Computed values

Ni3Pb2S2 in R-3m was studied in SevenNet-0 (machine-learned potential), where its heat of formation equals -0.3 eV atom⁻¹.

Within MACE-MPA-0 (machine-learned potential), Ag₂As₂S₃Te₃ in Cm is found to have a heat of formation of 0.0 eV atom⁻¹.

ScCoGa₅ in P4/mmm was studied in DFT-PBE, where its average volume per atom equals 16 A^3/atom.

Within GFN1-xTB (tight binding), a 2D sheet of C (carbon) (uniaxial ΔL/L_0 = +2% along the in-plane direction orthogonal to a shortest lattice vector) is found to have an E(ε) − E(0) of 11.00 meV atom⁻¹ and a 2D uniaxial stress σ (positive in tension) of 6.680 N/m.

NaAuC2N2 in R-3 (at 2.5 GPa) was studied in DFT-PBEsol, where its effective mass of electrons equals 0.10 m0.

orthorhombic tridymite (SiO2) in C2221 (+1.5% uniaxial strain along [010]) was studied in DFT-PBEsol (remark: doubtful), where its direction-averaged hole mass m_h (harmonic mean) equals 2.598 m0.

InGa2AsSb2 in I-4m2 (+1% uniaxial strain along [100]) was studied in DFT (LDA), where its average volume per atom equals 28 A^3/atom.

Within DFT-PBEsol, Ga₃Al in P4/mmm is found to have a calculated band gap of 0.0 eV.

Mg4Se3S in Pm-3m was studied in DFT-PBE, where its calculated lowest direct band-gap energy E_dir equals 1.880 eV.

L21 FeCo₂In (under biaxial strain of +3% in the (001) plane, other dimensions fixed) was studied in DFT-PBEsol, where its net magnetization equals 1.3 μB/atom.

Within DFT-PBE, HfZr₂N₃ in P2/m (biaxial ε_∥ = -0.75%, (001) plane) is found to have an average volume per atom of 12 A^3/atom.

Experiment gives Bi0.5Na0.5TiO3 (rhombohedral perovskite, R3c) a band gap of 3.3 eV. Within PBE+U, NaBiTi₂O₆ (sodium bismuth titanate) in R3 is found to have a calculated band gap of 2.9 eV.